At the r2SCAN meta-GGA level, a neutral Pt monovacancy (site 2 of 4) in Pt₂Cu [P-1, no. 2] (36 atoms per supercell) shows a mean outward relaxation of the nearest neighbours around the defect of -0.046 Å and a max. displacement of host atoms of 0.071 Å.

At the DFT (PBEsol) level, Cs₄CrSeS₃ [Cm, no. 8] shows a volume of 36.2 Å^3/atom.

At the HSE06 hybrid DFT level, Zn₂SnGeN₄ [Pmn2₁, no. 31] shows a median energy of optical excitations of 8.255 eV.

At the r2SCAN meta-GGA level, the BaCeN₂ (11-20) surface [P6₃/mmc, no. 194] (3.6 Å thick layer) shows a surface energy σ of 0.57 J/m^2.

According to r2SCAN meta-GGA, F substituting for S in NbS [P-3m1] (1 in 18) has a ΔE_sub of -0.73 eV.

According to rVV10, La₂CuZn₄Al₃ [P-4m2, no. 115] has an electronic DOS in a window of about ±0.4 eV centered on the Fermi energy of 0.495 states/eV per atom.

According to r2SCAN meta-GGA, an Ir substitutional on In in pyrochlore In₂Si₂O₇ (1 out of 8) has a calculated largest energy gap near the Fermi level of 1.706 eV and a calculated energy of the lowest unoccupied state relative to the highest occupied state of 1.706 eV.

According to HISS+SOC, the Sr₂YTaO₆ (010) surface [P2₁/c, no. 14] (11.7 Å thick layer) has a valence band maximum below the vacuum level of 7.07 eV.

At the r2SCAN meta-GGA level, SrAuSbSe₃ [P2₁/m, no. 11] shows an electronic DOS in a window of about ±0.4 eV centered on the Fermi energy of 0.081 states/eV per atom.

According to PET-OMat-S+D3(BJ) (machine-learned potential), chalcopyrite CdSiSb₂ has a compression modulus of 49 GPa.

At the HSE12s level, W₂Co₂NiRh [C2, no. 5] shows a calculated energy gap of 0.00 eV.

At the r2SCAN+rVV10 level, a nanosheet of SrGe₂P₂ [R-3m, no. 166] (1L) shows a ΔE_f of -0.36 eV/atom.

According to r2SCAN meta-GGA, Sb substituting for Si in Mg2SiO4 [P-3m1] (1 in 6) has a net spin magnetic moment per cell of 1 μB and a maximum local spin moment of 0.248 μB.

At the r2SCAN meta-GGA level, Li substituting for Ga (site 1 of 2) in hexagonal Ga2S3 [P61] (1 in 12) shows a calculated largest energy gap near the Fermi level of 2.152 eV and a calculated energy of the lowest unoccupied state relative to the highest occupied state of 2.152 eV. In the lab, undoped Ga2S3 (monoclinic, Cc) shows a band gap of 3.05 eV (single crystal, 300 K, thermoreflectance).

According to HSE06 hybrid DFT, a (10-10)-oriented film of Sc₃NiAl₃Si₂ (thickness t ≈ 11 Å (ordered-cell indices), Mg substitution at the outermost Sc sites) has a calculated energy gap of 0.00 eV.

According to HSE06 hybrid DFT, the NiAu₄Zn₃ (110) surface [P4/mmm, no. 123] (11.1 Å thick layer) (remark: doubtful: it includes the strain energy of another functional's geometry) has a surface energy σ of 0.92 J/m^2.